DFT results

Task: estimate the r2SCAN+U result for CaFeP2O7 (space group P21/c).
Answer: calculated bandgap 3.40 eV

Task: estimate the HSE06 hybrid DFT result for orthorhombic gallium(III) selenide (space group No. 44).
Answer: calculated bandgap 1.60 eV
As measured, Ga2Se3 (phase not stated) has a band gap of 2.0 eV.

Q: What does r2SCAN meta-GGA give for Ca4Mg (space group C2/m)?
A: The calculated bandgap is 0.00 eV.

Task: estimate the r2SCAN+rVV10 result for monoclinic Cl6Cs2NaRb3 (space group No. 12).
Answer: calculated bandgap 5.32 eV

Task: estimate the HSE06 hybrid DFT result for monoclinic Ag2S6Sr2U (space group No. 12).
Answer: calculated bandgap 1.55 eV

Q: What does HSE06 hybrid DFT give for monoclinic Cl6Cu2NaRb2 (space group No. 12)?
A: The calculated bandgap is 0.05 eV.

Q: What does HSE06 hybrid DFT give for tetragonal AlBiPt2Zr2 (space group No. 122)?
A: The calculated bandgap is 1.29 eV.

Task: estimate the HSE06 hybrid DFT result for cubic Br8MnTl6 (space group No. 225).
Answer: calculated bandgap 2.97 eV

Q: What does HSE06 hybrid DFT give for triclinic F8Hg2InTl (space group No. 2)?
A: The calculated bandgap is 2.81 eV.

Q: What does HSE06 hybrid DFT give for tetragonal Cm3Ta2N6 (space group No. 139)?
A: The calculated bandgap is 0.00 eV.

Q: What does r2SCAN meta-GGA give for monoclinic F5GeLi (space group No. 15)?
A: The calculated bandgap is 6.55 eV.

Task: estimate the HSE06 hybrid DFT result for hexagonal EuHPZn (space group No. 186).
Answer: calculated bandgap 0.19 eV

Q: What does HSE06 hybrid DFT give for trigonal Ba3O9Te2Zn (space group No. 164)?
A: The calculated bandgap is 0.00 eV.

Task: estimate the r2SCAN+rVV10 result for rhombohedral CaLaSeTe (space group No. 160).
Answer: calculated bandgap 0.00 eV

Task: estimate the HSE06 hybrid DFT result for cubic F6MgNiTl2 (space group No. 225).
Answer: calculated bandgap 4.72 eV

Task: estimate the HSE06 hybrid DFT result for Ba2ZnRhO6 (space group Fm-3m).
Answer: calculated bandgap 1.19 eV

Q: What does HSE06 hybrid DFT give for rhombohedral Ag2Cl6Mn (space group No. 148)?
A: The calculated bandgap is 1.34 eV.

Task: estimate the r2SCAN meta-GGA result for monoclinic Mg2N6ScTa3 (space group No. 12).
Answer: calculated bandgap 0.00 eV

Q: What does HSE06 hybrid DFT give for monoclinic CO3Y4 (space group No. 13)?
A: The calculated bandgap is 0.00 eV.

Task: estimate the HSE06 hybrid DFT result for trigonal Pd3P2S8 (palladium thiophosphate) (space group No. 164).
Answer: calculated bandgap 2.60 eV
As measured, Pd3P2S8 (P-3m1) has a band gap of 2.12 eV.

Q: What does HSE06 hybrid DFT give for triclinic Li2Ag4P6O18·2H2O (space group No. 2)?
A: The calculated bandgap is 4.29 eV.

Task: estimate the HSE06 hybrid DFT result for monoclinic Ca2H2O6S (space group No. 15).
Answer: calculated bandgap 7.07 eV

Q: What does HSE06 hybrid DFT give for rhombohedral KS6SbTe2 (space group No. 146)?
A: The calculated bandgap is 1.62 eV.

Task: estimate the HSE06 hybrid DFT result for monoclinic BaBeN3U (space group No. 11).
Answer: calculated bandgap 2.33 eV